hexagonal Ca$_{4}$Cu$_{3}$Zn$_{2}$P$_{5}$ (P6$_{3}$/mmc, no. 194), hole-type charge carriers / r2SCAN + SOC (remark: The undoped crystal's own electrons and holes change the coefficient by 10 μV/K or more up to 10¹⁹ per cm³ at 300 K, up to 10¹⁹ at 600 K and up to 10²⁰ at 900 K, and the second set's often at heavier doping and lower temperature too. Those values hang on the gap, and on giving electrons and holes the same relaxation time. r2SCAN usually makes a gap too narrow. HSE06 gives these bands a gap of 0.59 eV) / peak relaxation-time-normalized power factor at room temperature: 5.4 ×10¹⁰ W/(m K² s) / peak relaxation-time-normalized power factor at 600 K: 9.1 ×10¹⁰ W/(m K² s) / peak relaxation-time-normalized power factor at 900 K: 18 ×10¹⁰ W/(m K² s)
monoclinic Pd$_{2}$AuGa$_{4}$ (C2/m, no. 12) / r²SCAN / electric field gradient V$_{zz}$ at Au: -31.4 ×10²¹ V/m² / gold electric field gradient (EFG) asymmetry parameter: 0.54
rhombohedral Y$_{3}$Fe$_{7}$Al$_{2}$ (R-3m, no. 166) / r2SCAN + SOC / magnetocrystalline anisotropy constant: -0.23 MJ/m³ / magnetic anisotropy energy (MAE): -0.040 meV per magnetic atom
hexagonal Y$_{3}$AgAu$_{2}$In$_{3}$ (P-62m, no. 189), gold-197 Mössbauer spectra / r²SCAN / QS(Au): 1.67 mm/s / electric field gradient V$_{zz}$ at Au: 15.8 ×10²¹ V/m² / gold electric field gradient (EFG) asymmetry parameter: 0.00
P3221 SiO2(01-11) on I-42d CuAlTe2(110) / r2SCAN+rVV10 / separation work: 0.44 J m⁻²
tetragonal Al$_{2}$CS (P-4m2, no. 115) / r²SCAN (remark: signs depend on the cell's orientation) / electronic contribution to the Pockels coefficient r$_{51}$: -0.80 pm/V / electronic contribution to the Pockels coefficient r$_{13}$: -0.83 pm/V
Zn$_{0.5}$Cu$_{0.5}$WO$_{4}$ (P2/c, no. 13), random solid solution / r²SCAN (remark: The cell didn't keep the structure that is given, since it was strained by 5%, so its values are those of a distorted form) / mixing enthalpy: 5.6 meV per atom / interaction parameter of mixing Ω$_{mix}$: 0.135 eV per shared site / net spin magnetic moment per atom: 0.00 μ_B/atom / (V − V$_{Vegard}$)/V$_{Vegard}$: 0.1 %
triclinic BaN (P-1, no. 2) / r2SCAN+rVV10 / E$_{f}$: -0.7 eV/atom
orthorhombic TiMnPt$_{2}$ (Pmmm, no. 47) / r²SCAN / electric field gradient V$_{zz}$ at Pt: 10.4 ×10²¹ V/m² / platinum electric field gradient (EFG) asymmetry parameter: 0.35
orthorhombic Sr$_{3}$Mo$_{2}$N$_{6}$ (Imm2, no. 44) / HSE06 + SOC / intrinsic S at 900 K: -629 μV K⁻¹
hexagonal NaBeSb (P6$_{3}$/mmc, no. 194), hole-type charge carriers / HSE06 + SOC / highest power factor normalised by the relaxation time at 900 K with a Seebeck coefficient of magnitude no less than 100 microvolts per K: 41 ×10¹⁰ W/(m K² s)
orthorhombic Ca$_{3}$Ge (Cmcm, no. 63) / r²SCAN / density of states at the Fermi energy: 0.21 per eV per atom
rhombohedral CaBi$_{2}$Te$_{4}$ (R-3m, no. 166), hole-type charge carriers / HSE06 + SOC / Seebeck coefficient (1e+21 cm⁻³ doping, 600 K): 46 μV K⁻¹
orthorhombic BaAu$_{2}$InSe$_{4}$ (I222, no. 23) / r2SCAN+rVV10 / Au quadrupolar coupling magnitude: 302 MHz / maximum gold nuclear quadrupole resonance (NQR) frequency: 151 MHz
melilite-type K$_{2}$CoV$_{2}$O$_{7}$, at 300 K / r2SCAN+U / κ$_{lat}$: 1.2 W m-1 K-1 / lattice thermal conductivity without isotope scattering: 1.2 W m-1 K-1 / lattice contribution to the thermal diffusivity: 0.63 mm²/s / C$_{v}$-weighted anharmonic phonon linewidth as % of frequency: 4.6
Sm6Co2In (Immm) / r²SCAN / energy above the hull (EAH): 23 meV per atom
tetragonal Zr$_{2}$RhAu (P4/mmm, no. 123), gold-197 Mössbauer spectra / r²SCAN / QS(Au): -0.80 mm/s / electric field gradient V$_{zz}$ at Au: -7.52 ×10²¹ V/m² / gold electric field gradient (EFG) asymmetry parameter: 0.00
monoclinic CsSeS$_{2}$ (C2/c, no. 15) / r2SCAN+rVV10 / density of states at the Fermi energy: 0.19 per eV per atom / Sommerfeld parameter γ from the bare DOS at E$_{F}$: 1.84 mJ/(mol K²)
CuIn2PSe2 (I-4m2) / r2SCAN+rVV10 / r.m.s. amplitude of thermal vibration of Cu along the c-axis at T = 298 K: 0.153 angstrom / r.m.s. amplitude of thermal vibration of Cu transverse to the c-axis at T = 298 K: 0.136 angstrom / r.m.s. amplitude of thermal vibration of In along the c-axis at T = 298 K: 0.115 angstrom / r.m.s. amplitude of thermal vibration of In transverse to the c-axis at T = 298 K: 0.112 angstrom / r.m.s. amplitude of thermal vibration of P along the c-axis at T = 298 K: 0.109 angstrom / r.m.s. amplitude of thermal vibration of P transverse to the c-axis at T = 298 K: 0.107 angstrom
monoclinic C$_{2}$H$_{13}$B$_{11}$KNO (C2/m, no. 12), at 300 K / r2SCAN+rVV10 / median MFP of heat-carrying phonons: 4.3 nm / median lifetime of heat-carrying phonons: 1.9 ps
triclinic Ag$_{3}$Hf$_{2}$F$_{14}$ (P-1, no. 2) / r²SCAN / Ag 4d electron count per atom (filled states): 9.3 / centroid of the occupied Ag 4d PDOS (E$_{VBM}$ = 0): -2.08 eV / Hf 5d electron count per atom (filled states): 1.4 / centroid of the occupied Hf 5d PDOS (E$_{VBM}$ = 0): -4.17 eV / F 2p electron count per atom (filled states): 5.6 / centroid of the occupied F 2p PDOS (E$_{VBM}$ = 0): -3.16 eV
tetragonal MnNiRh$_{2}$ (P4/mmm, no. 123) / r2SCAN + SOC / orbital magnetic moment of manganese with spins along c: 0.017 μB / orbital magnetic moment of rhodium with spins along c: 0.002 μB / orbital magnetic moment of manganese with spins along the a axis: 0.025 μB / orbital magnetic moment of rhodium with spins along the a axis: 0.006 μB
orthorhombic La$_{2}$Pt (Pnma, no. 62) / r²SCAN / electric field gradient V$_{zz}$ at Pt: 13.5 ×10²¹ V/m² / platinum electric field gradient (EFG) asymmetry parameter: 0.57
orthorhombic silver tungstate (Pnn2, no. 34), on the r2SCAN structure / G0W0 from PBE / computed bandgap: 3.0 eV; vs experiment: optical gap 3.22 eV (at an unstated temperature, on a commercial sample)
monoclinic LiTl$_{3}$Np$_{2}$Se$_{6}$ (C2/m, no. 12) / r2SCAN+rVV10 / computed bandgap: 0.9 eV
chalcopyrite copper aluminum diselenide / GW (G0W0 from r2SCAN) / computed smallest direct band-gap energy E$_{g}$,dir: 2.48 eV / computed band gap including spin-orbit coupling: 2.46 eV / computed min. direct gap (incl. SOC): 2.46 eV; vs experiment: band gap 2.67 eV (direct), band gap 2.67 eV (295 K)
orthorhombic CoPt (Pmma, no. 51) / r2SCAN + SOC / magnetocrystalline anisotropy constant: 7.05 MJ/m³ / magnetic anisotropy energy (MAE): 1.2 meV per magnetic atom / μ₀H_a: 16 T / hardness parameter κ: 2.69 / theoretical limit of the magnetic energy product (BH)_max: 243 kJ/m³; vs experiment: CoPt (phase not stated): magnetic anisotropy constant 4.9 MJ/m³ (K1)
triclinic C$_{12}$H$_{16}$AuNS (P-1, no. 2), gold-197 Mössbauer spectra / r2SCAN+rVV10 / QS(Au): -8.20 mm/s / electric field gradient V$_{zz}$ at Au: -76.9 ×10²¹ V/m² / gold electric field gradient (EFG) asymmetry parameter: 0.19
trigonal Th$_{2}$CH (P3m1, no. 156) / r²SCAN / net magnetic moment μ: 0.0 μ_B/atom
alpha-PbO2-type GeO2 (Pbcn), Sb on Ge's site, in the growth that favours it most / r2SCAN with HSE06 band edges (remark: further charges may be stable) / defect formation energy at mid-gap: -0.28 eV
Au(001) on TiSi(001) (FeB structure) / r2SCAN+rVV10 / contact angle θ: 0 deg
C2/m Ta2Te3(20-1) on R3m Sb2TeSe2(0001) / r2SCAN+rVV10 / interface dipole barrier: 0.27 eV